Calculated properties

When InGaP2 (P-4m2) is calculated with PBEsol, the calculated maximum gap around the Fermi energy is 0.942 eV and the calculated energy of the lowest unoccupied state relative to the highest occupied state is 0.942 eV. As measured, Ga0.5In0.5P (alloy, F-43m) has a band gap of 1.9 eV (298 K, direct, disordered, lattice-matched to GaAs, spectroscopic ellipsometry).

When Br substituting for S (site 1 of 2) in BaCu2SnS4 (P3121) (1 in 12) is calculated with DD-r2SCANH (remark: doubtful: a hybrid seldom loses a moment, so this one has probably kept a false state from its start), the calculated maximum gap around the Fermi energy is 0.743 eV, the calculated energy of the lowest unoccupied state relative to the highest occupied state is 0.000 eV, the net spin magnetization integrated over the cell is 0.000 Bohr magnetons and the largest local spin magnetic moment μ_spin is 0.000 Bohr magnetons. In experiments on undoped BaCu2SnS4 (P3121), the band gap is 1.96 eV (powder, 295 K, diffuse reflectance).

We ran r2SCAN on Se_Bi (site 2 of 2) in strontium bismuth oxide SrBi₂O₄ (C2/m) (substitution level 1/8) (remark: doubtful: a missing or small moment may come from starting with too little spin, or none) and found that its calculated maximum gap around the Fermi energy is 2.536 eV and its calculated energy of the lowest unoccupied state relative to the highest occupied state is 0.000 eV.

We ran HSE06 on Ag₄Hg₂Sn₂S₅ClSe₂ (P1) (two dopants in close proximity) and found that its calculated maximum gap around the Fermi energy is 1.116 eV and its calculated energy of the lowest unoccupied state relative to the highest occupied state is 1.116 eV.

We ran RS-DDH on B1 aluminum nitride and found that its calculated maximum gap around the Fermi energy is 6.518 eV and its calculated energy of the lowest unoccupied state relative to the highest occupied state is 6.518 eV. In the lab, AlN (phase not stated) shows a band gap of 6.2 eV (298 K, second group's measurement, ±0.1 eV, optical absorption).

We ran r2SCANh on V_O[0] (site 3 of 4) in monoclinic KLuW (calculated in a cell of 48 atoms) and found that its calculated maximum gap around the Fermi energy is 3.619 eV and its calculated energy of the lowest unoccupied state relative to the highest occupied state is 0.982 eV.

We ran HSE06 on Sn substituting for Zn in Cu2ZnGeTe4 (I-4) (1 in 4) and found that its calculated maximum gap around the Fermi energy is 0.262 eV and its calculated energy of the lowest unoccupied state relative to the highest occupied state is 0.000 eV.

We ran HSE03 on hexagonal HoH₃O₃ and found that its calculated maximum gap around the Fermi energy is 5.042 eV, its calculated energy of the lowest unoccupied state relative to the highest occupied state is 5.042 eV and its largest local spin magnetic moment μ_spin is 3.943 Bohr magnetons.

We ran B1WC on a neutral In vacancy in AgInSeO5 (C2/c) (32-atom cell) and found that its calculated maximum gap around the Fermi energy is 0.836 eV, its calculated energy of the lowest unoccupied state relative to the highest occupied state is 0.000 eV, its net spin magnetization integrated over the cell is 1.002 Bohr magnetons and its largest local spin magnetic moment μ_spin is 0.507 Bohr magnetons.

We ran r2SCAN0 on Teᵢ[0] in ordered Sn₀.₂Ge₀.₈Se₀.₈Te₀.₂ (Cm) (calculated in a cell of 30 atoms) (remark: doubtful) and found that its calculated maximum gap around the Fermi energy is 0.685 eV and its calculated energy of the lowest unoccupied state relative to the highest occupied state is 0.685 eV.

We ran GW (G₀W₀@r2SCAN) on wurtzite magnesium selenide and found that its calculated maximum gap around the Fermi energy is 4.315 eV and its calculated energy of the lowest unoccupied state relative to the highest occupied state is 4.315 eV. When MgSe (zinc blende, F-43m) is measured, the band gap is 4.05 eV (300 K).

When V_Zn[0] (site 1 of 4) in ordered Mg₀.₁₂₅Zn₀.₈₇₅O (C2) (calculated in a cell of 32 atoms) is calculated with LDA (remark: doubtful: the moment doesn't fit the electron count, so bands are partly filled on this k-mesh), the calculated maximum gap around the Fermi energy is 1.147 eV and the calculated energy of the lowest unoccupied state relative to the highest occupied state is 0.000 eV.

We ran B1WC on In2Al2AsSb3 (Pm) and found that its calculated maximum gap around the Fermi energy is 0.565 eV and its calculated energy of the lowest unoccupied state relative to the highest occupied state is 0.565 eV.

We ran HSE06 on Sb_Se in a sheet of ordered W₀.₅Mo₀.₅S₁.₅Se₀.₅ (substitution level 1/6) (remark: doubtful: the cell isn't fully relaxed) and found that its calculated maximum gap around the Fermi energy is 1.900 eV and its calculated energy of the lowest unoccupied state relative to the highest occupied state is 0.000 eV.

When V_B[0] (site 1 of 2) in huntite-type ErAl₃B₄O₁₂ (calculated in a cell of 40 atoms) is calculated with HSE06 (remark: doubtful), the calculated maximum gap around the Fermi energy is 2.780 eV and the calculated energy of the lowest unoccupied state relative to the highest occupied state is 1.338 eV.

When I_S[0] (site 1 of 2) in ZrS₂I₂ (C2/m) (calculated in a cell of 30 atoms) is calculated with HSE06+D3(BJ), the calculated maximum gap around the Fermi energy is 1.427 eV, the calculated energy of the lowest unoccupied state relative to the highest occupied state is 1.427 eV, the net spin magnetization integrated over the cell is 1 Bohr magnetons and the largest local spin magnetic moment μ_spin is 0.380 Bohr magnetons.

When Kᵢ[0] in potassium gold antimonide K₂AuSb (Cmcm) (calculated in a cell of 32 atoms) is calculated with r2SCAN (remark: doubtful: the moment doesn't fit the electron count, so bands are partly filled on this k-mesh), the calculated maximum gap around the Fermi energy is 1.149 eV and the calculated energy of the lowest unoccupied state relative to the highest occupied state is 0.000 eV.

When wurtzite-kesterite copper zinc silicon sulfide is calculated with LDA, the calculated maximum gap around the Fermi energy is 1.543 eV and the calculated energy of the lowest unoccupied state relative to the highest occupied state is 1.543 eV. When Cu2ZnSiS4 (orthorhombic, wurtzite-derived, Pmn21) is measured, the band gap is 3.25 eV.

We ran HSE06 on a neutral In vacancy (site 2 of 2) in Sc4In2AlN7 (Cm) (42-atom cell) (remark: doubtful: the moment doesn't fit the electron count, so bands are partly filled on this k-mesh) and found that its calculated maximum gap around the Fermi energy is 1.315 eV, its calculated energy of the lowest unoccupied state relative to the highest occupied state is 0.000 eV, its net spin magnetization integrated over the cell is 2.75 Bohr magnetons and its largest local spin magnetic moment μ_spin is 0.454 Bohr magnetons.

When Hf_Y in NaYPO₄F (C2/m) (substitution level 1/4) is calculated with DD-RSH-CAM, the calculated maximum gap around the Fermi energy is 6.338 eV, the calculated energy of the lowest unoccupied state relative to the highest occupied state is 3.490 eV and the net spin magnetization integrated over the cell is 1 Bohr magnetons.

We ran HSE06 on Ga₃BP₄ (Amm2) and found that its calculated maximum gap around the Fermi energy is 1.589 eV and its calculated energy of the lowest unoccupied state relative to the highest occupied state is 1.589 eV.

We ran HSE06 on Mo_Ga in tetragonal silver thiogallate (substitution level 1/10) and found that its calculated maximum gap around the Fermi energy is 1.109 eV, its calculated energy of the lowest unoccupied state relative to the highest occupied state is 1.109 eV, its net spin magnetization integrated over the cell is 1 Bohr magnetons and its largest local spin magnetic moment μ_spin is 0.670 Bohr magnetons. Experiment gives undoped AgGaS2 (chalcopyrite, I-42d) a band gap of 2.7 eV (298 K).

When V_Se[0] (site 2 of 3) in CdZn₅S₃Se₃ (Cm) (calculated in a cell of 36 atoms) is calculated with SCAN+rVV10, the calculated maximum gap around the Fermi energy is 1.912 eV and the calculated energy of the lowest unoccupied state relative to the highest occupied state is 1.912 eV.

When In_Al in AlBP₂ (Pmn2₁) (substitution level 1/8) is calculated with HSE06, the calculated maximum gap around the Fermi energy is 1.092 eV and the calculated energy of the lowest unoccupied state relative to the highest occupied state is 1.092 eV.